Calculated properties

Q: What does r2SCAN meta-GGA give for SmCuGe (P63/mmc) (remark: 4f levels left out)?
A: The calculated E_gap is 0.00 eV.

Q: What does GW (G0W0@r2SCAN) give for GeSiO4 (P3_121, #152) (start: r²SCAN)?
A: The calculated E_gap is 8.21 eV.

Q: What does r2SCAN meta-GGA give for Sm3Ga5O12 (Ia-3d) (remark: 4f levels left out)?
A: The calculated E_gap is 4.02 eV.

Q: What does HSE06 hybrid DFT give for Li2BaSnTe4 (lithium barium tin telluride) (I-42m, #121)?
A: The calculated E_gap is 1.26 eV.

In experiments on WSe2 (P63/mmc), the band gap is 1.2 eV (indirect).
Task: estimate the r2SCAN+rVV10 result for 2H-WSe2 (P63/mmc).
Answer: calculated E_gap 1.12 eV

Task: estimate the optB86b-vdW result for LaBeN (lanthanum beryllium nitride) (Cmcm, #63).
Answer: calculated E_gap 0.00 eV

Task: estimate the HSE06 hybrid DFT result for Cu8Ti15SiO40 (P1).
Answer: calculated E_gap 3.41 eV

Q: What does r2SCANh give for TlCu23Ta8Se32 (P-42m)?
A: The calculated E_gap is 1.25 eV.

Task: estimate the r2SCAN+rVV10 result for In2SiS3 (P-1).
Answer: calculated E_gap 1.49 eV

Task: estimate the HSE06 hybrid DFT result for elpasolite Cs2NaScBr6.
Answer: calculated E_gap 4.54 eV

Q: What does HSE06 hybrid DFT give for Y3AlO6 (yttrium aluminum oxide) (Cmc2_1, #36)?
A: The calculated E_gap is 6.08 eV.

Task: estimate the HSE06 hybrid DFT result for Sr2Bi2S5 (strontium bismuth sulfide) (P-3m1, #164).
Answer: calculated E_gap 1.79 eV

Q: What does an optimally tuned hybrid with spin-orbit coupling give for Ba3Sn2O7 (I4/mmm)?
A: The calculated E_gap is 4.15 eV.

Experiment gives CuGaS1.5Se0.5 (alloy, I-42d) a band gap of 2.29 eV (experimental value quoted from Samanta).
Task: estimate the HSE06 hybrid DFT result for Cu2Ga2SeS3 (C2, #5).
Answer: calculated E_gap 1.99 eV

Q: What does HSE06 hybrid DFT give for Cs3MgF5 (I4/mcm)?
A: The calculated E_gap is 7.06 eV.

Task: estimate the HSE06 hybrid DFT result for CsLuZnSe3 (cesium lutetium zinc selenide) (Cmcm, #63).
Answer: calculated E_gap 3.08 eV

Task: estimate the PBE0 result for indium vanadate-III.
Answer: calculated E_gap 5.60 eV

Q: What does HSE06 hybrid DFT give for tin(II) oxide carbodiimide (Pccn, #56)?
A: The calculated E_gap is 1.75 eV.

Q: What does HSE06 hybrid DFT give for Cs8K8Pb15RuCl48 (P-1)?
A: The calculated E_gap is 2.71 eV.

Task: estimate the HSE06 hybrid DFT result for TaNb2O6 (tantalum niobium oxide) (P2_1/c, #14).
Answer: calculated E_gap 0.63 eV

Q: What does HSE06 hybrid DFT give for Zn8Te7Se (F-43m)?
A: The calculated E_gap is 1.87 eV.

Experiment gives OsP4 (P-1) a band gap of 0.6 eV (h, triclinic, powder, 450 to 500 K, thermal gap, twice the resistivity activation energy, resistivity vs temperature).
Task: estimate the GW (G0W0@r2SCAN) result for beta-osmium tetraphosphide (P-1, #2) (start: r²SCAN).
Answer: calculated E_gap 1.84 eV

Q: What does r2SCAN+rVV10 give for (NH3OH)2C4O4N10·H2O (P21)?
A: The calculated E_gap is 3.20 eV.

Q: What does G0W0 with spin-orbit coupling give for Ir2S7 (iridium sulfide) (P2_1/m, #11)?
A: The calculated E_gap is 1.81 eV.

Measurements on NbON (P21/c) find a band gap of 2.1 eV (film).
Q: What does HSE06 hybrid DFT give for niobium oxynitride (I4_1md, #109)?
A: The calculated E_gap is 2.08 eV.

In the lab, Lu3Ga5O12 (Ia-3d) shows an optical gap of 5.53 eV (295 K, absorption onset).
Task: estimate the HSE06 hybrid DFT result for Lu3Ga5O12 (Ia-3d).
Answer: calculated E_gap 5.21 eV

Q: What does HSE06 hybrid DFT give for SnNbO4 (Cm)?
A: The calculated E_gap is 1.90 eV.

Q: What does r2SCAN+rVV10 give for MgRuB (magnesium ruthenium boride) (P6_222, #180)?
A: The calculated E_gap is 0.00 eV.

Task: estimate the r2SCAN meta-GGA result for HfTaCO (Pnma, #62) (without spin polarization).
Answer: calculated E_gap 0.00 eV

Q: What does HSE06 hybrid DFT give for the Ru-Ga compound RuGa3 (P4_2/mnm, #136)?
A: The calculated E_gap is 0.80 eV.

Task: estimate the r2SCAN meta-GGA result for LiY3Al2 (P-3m1).
Answer: calculated E_gap 0.00 eV

Q: What does HSE06 hybrid DFT give for Y11CrF36 (P1)?
A: The calculated E_gap is 5.54 eV.